First-principles data

Q: What does r2SCAN meta-GGA give for Zn₂Hg₂CdS₅ in R3m, #160 (remark: without LO-TO splitting)?
A: The highest Γ-point phonon frequency is 336 cm-1.

Task: estimate the r2SCAN meta-GGA result for Ge₄S₂SeTe in Cm, #8 (at 0.5 GPa) (remark: without LO-TO splitting).
Answer: highest Γ-point phonon frequency 274 cm-1

Task: estimate the HSE06 hybrid DFT result for CdMnV in I4mm, #107 (remark: without LO-TO splitting).
Answer: highest Γ-point phonon frequency 327 cm-1

Q: What does r2SCAN meta-GGA give for Al₂Ga₃P₂Sb₃ in R3m, #160 ([112̄0], [11̄00] shear strain component = +2.25%) (remark: without LO-TO splitting)?
A: The highest Γ-point phonon frequency is 424 cm-1.

Q: What does MACE-MPA-0 (machine-learned potential) give for Pb3Hf2ZrO9 in P3m1 (remark: without LO-TO splitting)?
A: The highest Γ-point phonon frequency is 740 cm-1.

Task: estimate the DFT (PBEsol) result for CsAlSe3 in Cc (remark: without LO-TO splitting).
Answer: highest Γ-point phonon frequency 396 cm-1

Q: What does PET-MAD-S 1.6 (machine-learned potential) give for AlCu₂BSe₄ in I4̄, #82 (-3% [001] uniaxial strain) (remark: without LO-TO splitting)?
A: The highest Γ-point phonon frequency is 536 cm-1.

Q: What does DFT-LDA give for GaTaO₄ (gallium tantalate) in Cmmm, #65 (remark: without LO-TO splitting)?
A: The highest Γ-point phonon frequency is 839 cm-1.

Task: estimate the PET-OMat-S (machine-learned potential) result for Zr4LiZn3 in P4/mmm (remark: without LO-TO splitting).
Answer: highest Γ-point phonon frequency 397 cm-1

Task: estimate the HSE06 hybrid DFT result for MnFeLaSi₂ in I4̄m2, #119 (remark: doubtful; without LO-TO splitting).
Answer: highest Γ-point phonon frequency 348 cm-1

Q: What does DFT (PBEsol) give for hexagonal cadmium sulfide (-1.5% [11̄00] uniaxial strain) (remark: without LO-TO splitting)?
A: The highest Γ-point phonon frequency is 299 cm-1.
Experiment gives CdS (F-43m) a highest zone-centre phonon of 246 cm⁻¹ (film, 4.1 nm, 100 K, in situ resonant Raman).

Q: What does r2SCAN meta-GGA give for Sr₂RaSe₃ in P3̄m1, #164 (biaxial ε∥ = +1%, (112̄0) plane) (remark: without LO-TO splitting)?
A: The highest Γ-point phonon frequency is 176 cm-1.

Q: What does PET-OMat-S (machine-learned potential) give for TiAg₂SeTe₂ in Cmc2₁, #36 (remark: without LO-TO splitting)?
A: The highest Γ-point phonon frequency is 292 cm-1.

Task: estimate the WC result for rocksalt hafnium carbide in Fm3̄m, #225 (biaxial ε∥ = +3%, (111) plane) (remark: without LO-TO splitting).
Answer: highest Γ-point phonon frequency 415 cm-1

Q: What does HSE06 hybrid DFT give for NbCo4Ga in F-43m (remark: without LO-TO splitting)?
A: The highest Γ-point phonon frequency is 398 cm-1.

Q: What does MACE-MPA-0 (machine-learned potential) give for CaAu2AgZn2 in P-3m1 (remark: without LO-TO splitting)?
A: The highest Γ-point phonon frequency is 155 cm-1.

Task: estimate the DFT (PBEsol) result for InRhIrTi in I4̄m2, #119 (biaxial ε∥ = +1%, (001) plane) (remark: without LO-TO splitting).
Answer: highest Γ-point phonon frequency 233 cm-1

Q: What does vdW-DF-C09 give for NbRuIrCo in Pmmm (remark: without LO-TO splitting)?
A: The highest Γ-point phonon frequency is 220 cm-1.

Q: What does HSEsol give for Mg₄GeSe₅ in I4/m, #87 (remark: doubtful: the cell's symmetry or starting geometry may have kept it from a lower structure; without LO-TO splitting)?
A: The highest Γ-point phonon frequency is 241 cm-1.

Task: estimate the PET-OMat-S (machine-learned potential) result for Zr3MoPd2Si3 in Amm2 (remark: without LO-TO splitting).
Answer: highest Γ-point phonon frequency 353 cm-1

Task: estimate the r2SCAN meta-GGA result for Pd₃Mo in R3̄m, #166 (remark: without LO-TO splitting).
Answer: highest Γ-point phonon frequency 233 cm-1

Q: What does HSE06 hybrid DFT give for SrCaIr4Ge4 in Cmmm (remark: without LO-TO splitting)?
A: The highest Γ-point phonon frequency is 267 cm-1.

Task: estimate the DFT (PBEsol) result for GaAgGeSeS₃ in P1, #1 (lattice parameters set to NaGaGeSeS₃ values) (remark: without LO-TO splitting).
Answer: highest Γ-point phonon frequency 379 cm-1

Q: What does DFT (PBEsol) give for wolframite-type nickel molybdate (+2% (010) biaxial strain, out-of-plane dimension fixed) (remark: not the ground state; without LO-TO splitting)?
A: The highest Γ-point phonon frequency is 762 cm-1.
As measured, unstrained NiMoO4 (P2/c) has a highest zone-centre phonon of 852 cm⁻¹ (polycrystal, 295 K, Raman spectroscopy).